Calculated properties

r2SCAN+SOC gives the (10-10) surface of CaTaN2 (R-3m) (9.1 Å film) an E_vac − E_F of 3.7 eV.

MACE-MPA-0 (machine-learned potential) predicts that the (100) surface of BaPdGeSi2 (I4mm) (4.4 Å film) has a surface formation energy of 0.7 J m⁻².

PBEsol+SOC gives a neutral Mg-site vacancy (site 2 of 2) in Mg3Zn4O7 (C2, No. 5) (28-atom supercell) a total magnetic moment per cell of 1.998 μB, a maximum site-projected spin moment of 0.304 μB and a maximum absolute site-resolved orbital moment m_orb of 0.007 μB.

PBEsol gives the MnAu6Ag2(100) surface (C2/m, No. 12) (film thickness 8.6 Å) a calculated band-gap energy of 0.0 eV.

MACE-MPA-0 (machine-learned potential) gives Pt6In8Si (R-3) a ΔE_f of -0.5 eV per atom.

HSE06+D3 predicts that a freestanding sheet of Zr2SSe3 (Pmn2_1, No. 31) (4L) has an avg. NN distance r_NN of 2.618 Å, a thickness t measured between outermost atomic centres of 21.95 Å and an average layer spacing d_avg of 6.260 Å.

PBEsol gives the (110) surface of CrCo5Ga4 (P4/mmm) (8.0 Å film) a density of electronic states g(E) within roughly 0.2 eV on either side of the Fermi level of 0.903 states/eV per atom, a spin polarization P close to the Fermi level of 36.19 % and a maximum site-projected spin moment of 1.954 μB.

HSE06 gives a neutral Sn vacancy (site 2 of 2) in MgCd2Sn2Se5 (Cm) (30-atom cell) a density of electronic states g(E) within roughly 0.4 eV on either side of the Fermi level of 0.206 states/eV per atom.

PBEsol gives the RhCu3(100) surface (I4/mmm, No. 139) (film thickness 3.7 Å) a surface formation energy of 2.0 J m⁻².

HSE06 gives the Hf3Si2(100) surface (P4/mbm, No. 127) (film thickness 7.0 Å) a density of electronic states g(E) within roughly 0.2 eV on either side of the Fermi level of 0.825 states/eV per atom.

HSE06 gives BaMgPt2In (I-4m2) a density of electronic states g(E) within roughly 0.4 eV on either side of the Fermi level of 0.402 states/eV per atom, a shear modulus (VRH average) of 23.20 GPa, an aggregate Young's modulus Y (VRH) of 63.05 GPa, a stiffness matrix element C11 of 99.07 GPa, a stiffness matrix element C12 of 49.55 GPa and a stiffness matrix element C13 of 65.39 GPa.

HSE06 gives an In-on-Sn substitution in Ti5Ga2Sn (Fmmm, No. 69) (1/4 substitution) a ΔE_sub of 0.9 eV.

mBEEF gives an In-on-Mg substitution in Mg2Ni3As (P6_3/mmc, No. 194) (1/12 substitution) (remark: doubtful: it includes the strain energy of another functional's geometry) a ΔE_sub of 0.6 eV.

PBEsol predicts that the HfMoGe(001) surface (Pnma, No. 62) (film thickness 16.5 Å) has a surface formation energy of 2.4 J m⁻².

PET-MAD-S 1.6 (machine-learned potential) predicts that Ba2SrAg (R3m) (remark: without LO-TO splitting) has a top zone-centre optical mode of 100 cm⁻¹.

r2SCAN gives InAl4PAs4 (Cm, No. 8) a calculated E_g^dir of 1.929 eV.

Experiment gives ZrW2O8 (P213) a highest zone-centre phonon of 1030 cm⁻¹ (powder, 298 K, Raman). SevenNet-l3i5+D3(BJ) (machine-learned potential) predicts that ZrW2O8 (P-3m1, No. 164) (remark: without LO-TO splitting) has a top zone-centre optical mode of 996 cm⁻¹.

PBEsol predicts that the Zr4Ag(101) surface (I4/m, No. 87) (film thickness 7.1 Å) has a density of electronic states g(E) within roughly 0.2 eV on either side of the Fermi level of 1.285 states/eV per atom.

r2SCAN predicts that the GaAl3PSb3(11-20) surface (R3m, No. 160) (film thickness 4.2 Å) has a surface formation energy of 0.5 J m⁻².

HSE06 predicts that a neutral S-site vacancy (site 2 of 3) in Ti4PdS8 (C2/m, No. 12) (26-atom supercell) has a density of electronic states g(E) within roughly 0.4 eV on either side of the Fermi level of 0.326 states/eV per atom.

r2SCAN+SOC gives the Cs2MgBr4(100) surface (I4/mmm, No. 139) (film thickness 10.7 Å) an electron affinity of 1.5 eV.

HSE06 gives the CdZn4O5(100) surface (I-4, No. 82) (film thickness 14.7 Å) an avg. NN distance r_NN of 1.962 Å, a slab thickness between the outermost nuclei of 13.91 Å and a shortest interatomic distance of 1.870 Å.

LDA gives the Ag3Cu(11-20) surface (P-6m2, No. 187) (film thickness 7.0 Å) (remark: doubtful: the cells may differ in a second way, such as a distortion that only some of them made, so their differences needn't come from the stated change) a density of electronic states g(E) within roughly 0.2 eV on either side of the Fermi level of 0.316 states/eV per atom.

HSE06 gives the SrMgAg2Zn2(11-20) surface (P-3m1, No. 164) (film thickness 6.8 Å) (remark: doubtful) a density of electronic states g(E) within roughly 0.2 eV on either side of the Fermi level of 0.375 states/eV per atom.